Simulation summary

formula; space group; system; theory; remark; volume [Å³/atom]; expt.
Al5In2P5Sb2; R3m, No. 160; -1.5% axial strain in the [11-20] direction; HSE06; -; 24.1; -
Cu3AgCo; R3m, No. 160; -; r²SCAN; -; 12.7; -
Sr3Sb2O8; R-3m, No. 166; biaxially strained by -2% in the (0001) plane; r²SCAN; -; 15.4; -
Hg4SrAs2; R-3m; -; r²SCAN; -; 25.5; -
Ni; Pm-3n; -; LDA; -; 10.3; Ni (Fm-3m): volume = 10.94 Å³/atom (293 K, diffraction)
PtPd2Yb; P4/mmm, No. 123; biaxially strained by +1.6% in the (001) plane; PBEsol; -; 16.0; -
Bi2UO6; P-3m1, No. 164; biaxially strained by +2% in the (0001) plane; PBEsol; -; 14.0; -
PtZr2S2Se4; P3m1, No. 156; -; rVV10; -; 23.9; -
SiCl4; I-43m, No. 217; 1.5 GPa; rVV10; -; 27.6; -
A15 Nb3Si; Pm-3n; -1.5% biaxial strain in the (001) plane; r²SCAN; -; 16.3; unstrained Nb3Si (Pm-3m): volume = 18.79 Å³/atom (diffraction)
AgBC4N4; P-43m; -0.8% biaxial strain in the (001) plane; HSE06; -; 19.3; -
B2 PdTi; Pm-3m, No. 221; 2.5 GPa; LDA; -; 14.7; PdTi (Pm-3m) at ambient pressure: volume = 16.08 Å³/atom (diffraction)
PdTiSi; Pnma, No. 62; -; optB88-vdW; -; 14.9; -
Au2Pt7Cu5W2; I-42m, No. 121; -; r²SCAN; -; 14.6; -
MoSbF6; P3, No. 143; -; PBEsol; not the ground state; 16.1; -
Ag2Au; Immm, No. 71; -; PET-OMat-S (machine-learned potential); -; 17.8; -